Simulation summary

Janus SnSSe (P3m1), free-standing 2D crystal, 2L by PBE+D3(BJ) → mean nearest-neighbour (NN) spacing 2.639 angstrom, vertical height h between the lowest and highest atoms 8.996 angstrom, mean interlayer distance 5.919 angstrom
CdHg2Zn3Se6 (Cm) by MACE-MPA-0 (machine-learned potential) → compression modulus 46 GPa
24H-cadmium(II) iodide (P3m1), free-standing 2D crystal, 4L by SCAN → calculated minimum vertical band gap 2.876 eV; vs experiment: CdI2 (P63mc): smallest direct gap 3.8 eV (at an unstated temperature, by optical reflectivity, on a single crystal)
LiFeN (P63mc) by PBEsol → elastic stiffness c44 24.39 GPa, Poisson's ratio from the Hill-averaged bulk and shear moduli 0.311, polycrystalline longitudinal sound velocity 6.460 km s⁻¹, transverse sound velocity vt of the polycrystalline aggregate 3.385 km s⁻¹, Debye characteristic temperature from elastic data 515.4 K
Ni3Cu2 (I4/mmm), (110) face, 5.2-Å-thick slab by PBEsol → calculated band-gap energy 0.0 eV
TiMoTe4 (C2/m) by rev-vdW-DF2 → length of lattice vector a 28.07 angstrom, lattice constant b 3.594 angstrom, lattice constant c 6.332 angstrom, mass density 6.978 g/cm3, mean nearest-neighbour (NN) spacing 2.745 angstrom, β angle of the conventional unit cell 102.8 deg
Mg2Sn (magnesium stannide) (P-62m), (10-10) face, 14.6-Å-thick slab by LDA → mean density of states in a window of roughly ±0.2 eV centred on EF 0.481 states/eV per atom
Si4GeC3 (P-43m), neutral Ge vacancy, 64-atom cell by r2SCAN → mean radial shift ⟨Δr⟩ of the defect's first neighbours (negative if inward) -0.071 angstrom, maximum host-atom displacement 0.071 angstrom